First-principles data

[MACE-MPA-0 (machine-learned potential)] LaPtIn [P-62m]: shear modulus (Hill average) = 34.38 GPa, Young's modulus (Hill average) = 90.51 GPa, elastic constant C11 = 127.0 GPa, elastic constant C12 = 52.46 GPa, elastic constant C13 = 69.65 GPa, elastic constant C33 = 102.8 GPa
[r2SCAN] TaNbCN [Pmm2] (remark: without LO-TO splitting): highest zone-center phonon = 630 cm⁻¹
[MACE-MPA-0 (machine-learned potential)] ordered AlSe0.5S0.5, freestanding sheet (remark: without LO-TO splitting): highest zone-center phonon = 423 cm⁻¹
[LDA] Al4B2N3Sb3 [P3m1]: density of states within about 0.4 eV of the Fermi level = 0.227 states/eV per atom
[PBE] epsilon-silver vanadium oxide [C2/m], ε_[001] = -1.5%, uniaxial: energy relative to the unstrained cell = 0.623 meV/atom, uniaxial stress, positive in tension = -0.871 GPa
[PET-OMAD-S (machine-learned potential)] germanium telluride [P-6m2]: volume = 26 Å³ per atom; vs experiment: GeTe (Fm-3m): volume 27.27 Å³/atom (diffraction)
[PBE] Hf6CoBi2 [P-62m], -1.5% (0001) biaxial strain: strain normal to the (0001) plane = 1.455 %
[PBE] tetragonal PTO [P4mm]: lattice constant a = 3.837 Å, lattice constant c = 4.766 Å, density = 7.171 g/cm³, mean distance to the nearest neighbour = 1.990 Å, shortest distance from O to its first shell of neighbours = 1.743 Å, longest distance from O to its first shell of neighbours = 1.989 Å; vs experiment: a = 3.902, c = 4.147 Å (tetragonal), density 7.94 g/cm³ (tetragonal, calculated from crystal structure)
[GLLB-SC] T2-MgAl2C2 [P-3m1], -1.6% (11-20) biaxial strain: computed band gap = 3.0 eV
[PBE] scheelite strontium tungstate, ε_[001] = +3.6%, uniaxial: electron effective mass = 3.00 electron masses
[SevenNet-l3i5 (machine-learned potential)] Li2MnN2 [P-3m1] (remark: without LO-TO splitting): highest zone-center phonon = 633 cm⁻¹
[PBE+D3] Li2InPb [Fm-3m]: density of states within about 0.2 eV of the Fermi level = 0.335 states/eV per atom
[BLYP+U] Li2TaSbO6 [P4/m]: volume = 12 Å³ per atom
[r2SCAN] HfTi5C2N2 [C2]: lattice constant a = 9.167 Å, lattice constant b = 5.321 Å, lattice constant c = 5.854 Å, density = 6.482 g/cm³, mean distance to the nearest neighbour = 2.112 Å, β of the conventional cell = 122.5 °
[PBE] fluorite TiO2 [Fm-3m]: hole mass (harmonic mean over directions) = 0.576 m_e; vs experiment: TiO2 (anatase, I41/amd): hole mass 0.8 m_e
[r2SCAN+D3(BJ)] B2NP [P3m1]: density of states within about 0.4 eV of the Fermi level = 0.221 states/eV per atom